Simulation summary

formula, space group, case, theory, result, observed
Mg4FeSTe4, I-4, -, GGA-PBEsol, density of states within about 0.2 eV of the Fermi energy 0.511 states/eV per atom; spin polarization near the Fermi level -100 %; maximum site-projected spin moment 3.181 μ_B, -
CsIrS2, P63/mmc, -, DFT-LDA, elastic tensor component C13 53.29 GPa; elastic tensor component C33 107.1 GPa; elastic tensor component C44 45.71 GPa; Poisson's ratio (Hill) 0.274; longitudinal wave speed cL in a polycrystal 4.376 km/s; S-wave velocity of the polycrystalline material 2.443 km/s, -
NbCo3Al2, P4/mmm, -, r2SCAN meta-GGA, D_calc 7.400 g/cm^3; mean nearest-neighbour (NN) spacing 2.474 Å; a-axis lattice constant 2.781 Å; c-axis lattice parameter 9.392 Å; avg. NN distance at the Nb site (12 neighbors) 2.711 Å, -
CuAu-ordered CuAlS2, -, -, RPA@r2SCAN, E_form -1.1 eV/atom, -
Ba3Co2O6, I4/mmm, -, HSE06 hybrid DFT, maximum site-projected spin moment 2.848 μ_B, -
La8Pd2Se2S3O, C2/m, at 4.5 GPa, optB88-vdW, calculated band-gap energy 0.0 eV, -
Sr2CuZn2Sb3, P63/mmc, -, GAM, E_form -0.3 eV/atom, -
Cs2Cd2SbBi, P4mm, -, GGA-PBEsol, density of states within about 0.2 eV of the Fermi energy 0.109 states/eV per atom, -
NiRuF6, P312, -, HSE06 hybrid DFT, maximum site-projected spin moment 1.802 μ_B, -
Mg3BN3, P4/mmm, +1% biaxial strain in the (001) plane, GGA-PBEsol, onset of the high-absorption region (α ≥ 10/μm) 3.248 eV; optical reflectivity at a wavelength of 589 nm 16.23 %; real refractive index (589 nm) 2.342; extinction coefficient at 589 nm 0.114; real refractive index (193 nm) 2.316; extinction coefficient at 193 nm 1.033, -
C6F4Br2, P21/c, -, HSE06+D3(BJ), calculated minimum direct band gap 4.396 eV; hole eff. mass (directional harmonic avg.) 2.328 m_0, -
Sr3SiO, Pnma, +2.25% shear strain between [100] and [010], r2SCANh, calculated band-gap energy 1.0 eV, "Sr3SiO (Pnma): optical gap 0.84 eV (from a Tauc plot for a direct gap, at room temperature, by diffuse reflectance, on a pressed powder)"
MnAu4Cd3, I4/mmm, on the lattice of MnAu4Zn3, PBEsol+DMFT, maximum PM-phase persistent d-shell moment 3.503 μ_B; largest instantaneous d-shell magnetic moment 3.627 μ_B, -
LiYbTe2, Fd-3m, -, r2SCAN meta-GGA, me* 0.36 m_0, -
CrAl4, I4/m, no spin, r2SCAN meta-GGA, volume per atom 14 Å³ per atom, -
ordered SnTaTe0.25Se0.75, I4mm, -1% biaxial strain in the (001) plane, r2SCAN+D3(BJ), a-axis lattice constant 5.292 Å; c-axis lattice parameter 19.44 Å; D_calc 9.537 g/cm^3; mean nearest-neighbour (NN) spacing 2.788 Å; shortest Ta nearest-neighbour distance 2.710 Å; longest Ta–neighbour distance in the first coordination sphere 3.186 Å, -